We ran GFN1-xTB (tight binding) on GeSi2N4 (space group Pm) (+0.5% biaxial strain in the (100) plane) (remark: doubtful) and found that its conduction-band effective mass is 0.83 m0.
When Pt<sub>3</sub>PdSi<sub>4</sub> (space group Pm) is calculated with GGA-PBEsol, the formation energy from the elements is -0.72 eV/atom.
When MnFe<sub>2</sub>Sn (space group P4/mmm) (lattice parameters set to MnFe<sub>2</sub>Al values) is calculated with rVV10, the net magnetic moment μ is 0.24 Bohr magnetons per atom. In experiments on unstrained MnFe2Sn (P63/mmc), the saturation moment per atom is 1.468 μB (polycrystal, 10 K).
When SnBiSbSe<sub>4</sub> (space group I-4m2) is calculated with SCAN, the calculated band-gap energy is 0.00 eV.
We ran GGA-PBEsol on delta-MoN (space group P63mc) and found that its volume is 9.8 A^3/atom. As measured, it has a volume of 10.01 Å³/atom (diffraction).
We ran vdW-DF-cx on Li<sub>2</sub>IrO<sub>3</sub> (space group C2/m) (+3% strain applied along the [001] axis) and found that its volume is 13.1 A^3/atom.
When IrNiGe<sub>2</sub> (space group Pmn2<sub>1</sub>) ((001) biaxial strain, ε = +2%) is calculated with PET-OMAD-S (machine-learned potential), the E(ε) − E(0) is 7.585 meV per atom and the average in-plane normal stress (+ tensile, − compressive) is 4.128 GPa.
When ordered HfSe<sub>1.5</sub>Te<sub>0.5</sub> (space group P2<sub>1</sub>/m) is calculated with PBE+D3(BJ), the a is 6.489 Å, the cell parameter along the b axis is 3.758 Å, the lattice constant c is 12.53 Å, the crystallographic density D<sub>x</sub> is 7.842 g/cm³, the average distance from each atom to its closest neighbor is 2.697 Å and the lattice angle β of the conventional cell is 90.13 °.
When InAl2Sb3 (space group I-4m2) is calculated with PBE0@PBE, the calculated lowest direct band-gap energy E<sub>dir</sub> is 2.063 eV.
When ReSSe (space group P-3m1) is calculated with optB88-vdW, the incompressibility is 44 GPa.
We ran PBE+D3(BJ) on NbW<sub>2</sub>MoS<sub>8</sub> (space group P3m1) ((0001) biaxial strain, ε = +0.8%) and found that its E(ε) − E(0) is 1.815 meV per atom and its average in-plane normal stress (+ tensile, − compressive) is 2.206 GPa.
When BaB<sub>6</sub> (space group Pm-3m) ((111) biaxial strain, ε = +1.5%) is calculated with AM05, the E(ε) − E(0) is 4.791 meV per atom and the average in-plane normal stress (+ tensile, − compressive) is 4.714 GPa.
We ran GGA-PBE on KLaHf<sub>2</sub>O<sub>6</sub> (space group Amm2) and found that its calculated lowest direct band-gap energy E<sub>dir</sub> is 3.903 eV.
We ran GFN1-xTB (tight binding) on Al3GaAs4 (space group P3m1) and found that its C44 is 23.17 GPa, its ν<sub>VRH</sub> is 0.307, its calculated Vickers hardness (empirical relation) is 4.324 GPa, its longitudinal wave velocity of the polycrystalline aggregate is 4.943 km/s, its transverse sound velocity v<sub>t</sub> of the polycrystalline aggregate is 2.609 km/s and its Θ<sub>D</sub> (elastic) is 308.9 K.
We ran MACE-MPA-0 (machine-learned potential) on Cd<sub>3</sub>SiO<sub>5</sub> (space group P4/nmm) and found that its volume is 13.5 A^3/atom.
We ran GGA-PBEsol on RuTiAl<sub>2</sub> (space group Fm-3m) (lattice parameters set to RuNiAl<sub>2</sub> values) and found that its net magnetic moment μ is 0.11 Bohr magnetons per atom.